Simulation summary

compound  space group  system  theory  result  measured
cubic europium difluoride  -  fluorine-site oxygen (OF), 1 in 16  GGA-PBEsol  lattice constant a 5.723 Å; mean distance from the doped site to its 4 nearest neighbours 2.358 Å; change in volume per atom -1.404 %  -
Ag2O (silver(I) oxide)  Cmme  oxygen-site nitrogen (NO), under +1.6% of biaxial strain in the (110) plane, 25% N  GGA-PBEsol  lattice constant a 6.286 Å; lattice constant b 6.758 Å; lattice constant c 4.779 Å; mean distance from the doped site to its 4 nearest neighbours 1.993 Å; change in volume per atom -2.254 %  -
In2GaAs2Sb  P3m1  -  GGA-PBEsol  lattice constant a 4.306 Å; lattice constant c 10.61 Å; density 5.564 g/cm³; mean distance to the nearest neighbour 2.584 Å; shortest distance between two atoms 2.459 Å  -
Pb3 S2 Se1  I4/mmm  sulfur-site phosphorus (PS), 1 in 10  GGA-PBEsol  lattice constant a 4.219 Å; lattice constant c 17.83 Å; mean distance from the doped site to its 6 nearest neighbours 2.894 Å; change in volume per atom -0.696 %  -
Ge1 S4 Sb2  R3m  antimony-site magnesium (MgSb) (site 1 of 2), 1 in 8  rev-vdW-DF2  lattice constant a 3.824 Å; lattice constant c 37.73 Å; mean distance from the doped site to its 6 nearest neighbours 2.656 Å; change in volume per atom -1.950 %  -
BaSrTi2O6 (BST50)  Cm  strontium-site lanthanum (LaSr), 1 in 4  GGA-PBEsol  lattice constant a 5.562 Å; lattice constant b 5.562 Å; lattice constant c 7.857 Å; mean distance from the doped site to its 12 nearest neighbours 2.707 Å; change in volume per atom -0.638 %  -
Al1 Ga4 In1 N6  Cm  -  GGA-PBEsol  lattice constant a 11.90 Å; lattice constant b 3.221 Å; lattice constant c 7.688 Å  -
O3-type sodium chromium disulfide  R-3m  sulfur-site iodine (IS), 1 in 14  r²SCAN  lattice constant a 3.631 Å; lattice constant c 19.53 Å; mean distance from the doped site to its 3 nearest neighbours 2.824 Å; change in volume per atom 4.021 %  -
BiSb3SeTe5  P1  I substituting for Te (next to 1 Bi and 5 Sb), 1 in 15  GGA-PBEsol  lattice constant a 4.271 Å; lattice constant b 7.457 Å; lattice constant c 10.21 Å; mean distance from the doped site to its 6 nearest neighbours 3.284 Å; change in volume per atom 1.074 %  -
Cu7 Pd1  Pmmm  copper-site cadmium (CdCu) (site 4 of 4), 7.14% Cd  DFT-LDA  lattice constant a 2.629 Å; lattice constant b 5.192 Å; lattice constant c 6.957 Å; mean distance from the doped site to its 12 nearest neighbours 2.634 Å; change in volume per atom 3.937 %  -
hexagonal InGaO3  -  -  DFT-LDA  lattice constant a 3.293 Å; lattice constant c 11.92 Å; density 6.898 g/cm³; mean distance to the nearest neighbour 1.971 Å; shortest distance between two atoms 1.901 Å  a = 3.31, c = 12.039 Å (database record of J. Inorg. Nucl. Chem. 30)
ordered Cd0.75Zn0.25Se  P3m1  cadmium-site indium (InCd) (site 1 of 3), 1 in 12  GGA-PBEsol  lattice constant a 4.217 Å; lattice constant c 13.96 Å; mean distance from the doped site to its 4 nearest neighbours 2.646 Å; change in volume per atom 1.162 %  -
Li2O  Fm-3m  Na substituting for Li, 1 in 16  GGA-PBEsol  lattice constant a 4.669 Å; mean distance from the doped site to its 4 nearest neighbours 2.128 Å; change in volume per atom 5.564 %  -
As2 Co1 K1 Mn1  I-4m2  -  GGA-PBEsol  lattice constant a 3.775 Å; lattice constant c 13.60 Å  -
YAP (yttrium orthoaluminate)  -  -  GGA-PBEsol  lattice constant a 5.335 Å; lattice constant b 7.369 Å; lattice constant c 5.164 Å; density 5.362 g/cm³; mean distance to the nearest neighbour 1.972 Å; shortest distance between two atoms 1.901 Å  a = 3.68 Å (perovskite, cubic or pseudocubic cell, on the paper's own axes), density 5.35 g/cm³ (perovskite, from unit-cell volume)
SnGeSi  P3m1  Ga substituting for Ge (next to 3 Ge and 1 Sn), 1 in 8  GGA-PBEsol  lattice constant a 4.164 Å; lattice constant c 10.22 Å; mean distance from the doped site to its 4 nearest neighbours 2.526 Å; change in volume per atom -0.175 %  -
Al2 H3 O9 P3  P63/m  -  GGA-PBE  lattice constant a 8.042 Å; lattice constant c 7.192 Å  a = 7.876, c = 7.124 Å (291 K, diffraction)
Al1 N2 Zr1  P-3m1  -  GGA-PBE  lattice constant a 3.018 Å; lattice constant c 5.392 Å; density 5.709 g/cm³; mean distance to the nearest neighbour 2.154 Å; shortest distance between two atoms 2.101 Å  -
As2 In3 Sb1  P1  indium-site silicon (SiIn) (site 6 of 6), 1 in 12  r²SCAN  lattice constant a 4.430 Å; lattice constant b 7.631 Å; lattice constant c 11.62 Å; mean distance from the doped site to its 4 nearest neighbours 2.497 Å; change in volume per atom -1.410 %  -
Zr3Se4Te2  P3m1  -  rVV10  lattice constant a 3.880 Å; lattice constant c 19.21 Å  -
Hg1 Mg1 Te3 Zn1  Imm2  -  GGA-PBEsol  lattice constant a 4.466 Å; lattice constant b 4.485 Å; lattice constant c 19.07 Å; density 5.853 g/cm³; mean distance to the nearest neighbour 2.718 Å; shortest distance between two atoms 2.654 Å  -
LiSbS3  R3c  -  GGA-PBEsol  lattice constant a 6.344 Å; lattice constant c 17.01 Å  -
CV2  P-3m1  under +2.25% of biaxial strain in the (0001) plane  GGA-PBEsol  lattice constant a 2.924 Å; lattice constant c 4.434 Å  unstrained CV2 (Mo2C type, P-3m1): a = 2.9, c = 4.587 Å
Al2 Ni1  Immm  -  GGA-PBE  lattice constant a 3.108 Å; lattice constant b 3.263 Å; lattice constant c 7.994 Å; density 4.614 g/cm³; mean distance to the nearest neighbour 2.551 Å; shortest distance between two atoms 2.534 Å  -